Compound	Symmetry	Case	lab value	Functional	Remark	Result
SnSr2	Pnma	-	-	HSE06@PBE	-	theoretical energy band gap 0.63 eV
K2PbCl4	C2/m	+0.8% biaxial strain in the (001) plane	-	DFT-HSE06	-	lattice parameter a 14.62 Å; unit-cell edge length b 4.220 Å; lattice constant c 8.808 Å; density 3.099 g/cm³; mean NN distance 2.986 Å; shortest Cl–neighbor distance in the first coordination shell 2.838 Å
Mo3Al2Nb3	Immm	-	-	MACE-MPA-0 (machine-learned potential)	-	B0 197 GPa
VSiP	P4/nmm	-	-	GAM	without LO-TO splitting	highest phonon wavenumber at q = 0 (without LO–TO splitting) 672 cm-1
SnZrS3Te	P3m1	-	-	r2SCAN-L	doubtful: it includes the strain energy of another functional's geometry	ΔHf -0.97 eV/atom
TiZr3O8	P-43m	-	-	PET-OMAD-S (machine-learned potential)	-	volume per atom 10.7 Å³/atom
Zr6SiP2	P-62m	-	-	DFT-PBEsol	-	DOS within ~0.2 eV of EF 0.338 states/eV per atom; arithmetic mean of the Voigt and Reuss shear moduli 78.58 GPa; isotropic Young's modulus in the Voigt–Reuss–Hill (VRH) scheme 199.7 GPa; C11 248.0 GPa; C12 106.5 GPa; C13 92.98 GPa
TiCu2Al	P63/mmc	+1.5% biaxial strain in the (0001) plane, other dimensions held	-	DFT-HSE06	-	theoretical energy band gap 0.00 eV
IrNaS2	P-3m1	-	-	MACE-MPA-0+D3(BJ) (machine-learned potential)	-	lowest optical phonon frequency at Γ (imaginary shown as negative) 117.0 cm-1
Ag4SrSb4	I4/m	-	-	PET-OMAD-S (machine-learned potential)	-	C11 55.57 GPa; C12 31.62 GPa; C13 32.31 GPa; C33 91.70 GPa; C44 -6.19 GPa
fcc Ga	-	-	-	MACE-MPA-0 (machine-learned potential)	-	relative energy vs. the Pa-3 polymorph -16.50 meV/atom
CH2ClI	Pna2_1	ε_biax = +0.5% in the (001) plane	-	r2SCAN+D3(BJ)	-	hole effective mass mh* harmonically averaged over directions 2.760 m_e
ZrHfO4	P2_1/c	-	-	DFT-r2SCAN	-	volume per atom 12.6 Å³/atom
Pb2Hf2ZrO8	C2/m	-	-	DFT-PBEsol	doubtful	conduction-band effective mass 1.27 m_e
TiHfMgO5	Cmc2_1	ε_biax = +2.4% in the (001) plane	-	optB88-vdW	-	theoretical energy band gap 3.13 eV
Fe2AsI	R3m	-	-	MACE-MPA-0 (machine-learned potential)	-	C44 6.29 GPa; Voigt-Reuss-Hill Poisson ratio ν_VRH 0.369; isotropic aggregate VP 3.013 km s⁻¹; transverse acoustic velocity vT in polycrystalline form 1.373 km s⁻¹; Debye temperature (elastic) 161.2 K
ZnLaMg2P3	P6_3/mmc	-	-	DFT-HSE06	-	ΔHf -0.96 eV/atom
RbAsF4	C2	-	-	DFT-PBEsol	-	B0 16 GPa
β-Sn	-	+2.4% [001] uniaxial strain	unstrained Sn (I41/amd): volume = 27.05 Å³/atom (diffraction)	DFT-PBEsol	-	volume per atom 27.2 Å³/atom
TaAlPb2O6	Fm-3m	-	-	HLE16	-	theoretical energy band gap 3.42 eV
In4Al3PAs6	R3m	-	-	DFT-r2SCAN	-	conduction-band effective mass 0.07 m_e
InBa5	P4/mmm	-1% [100] uniaxial strain	-	DFT (LDA)	-	DOS within ~0.2 eV of EF 1.279 states/eV per atom
Pb6AgBa	P4/mmm	-	-	DFT-PBEsol	without LO-TO splitting	highest phonon wavenumber at q = 0 (without LO–TO splitting) 109 cm-1
Bi4Ag2Mg2Sr3	P-3m1	-	-	DFT-PBEsol	-	volume per atom 30.2 Å³/atom